First-principles data

SCAN run on Bi₂I₄O₁₃ (P2₁2₁2₁, No. 19) finished: lattice constant a = 5.734 Å, lattice constant b = 12.355 Å, lattice constant c = 16.917 Å; vs expt.: a = 5.683, b = 12.394, c = 16.849 Å (163 K, diffraction, on the paper's own axes)
PBE+D3 run on neodymium mononitride (Fm3̄m, No. 225) finished: lattice constant a = 5.129 Å; vs expt.: a = 5.15 Å (NaCl type)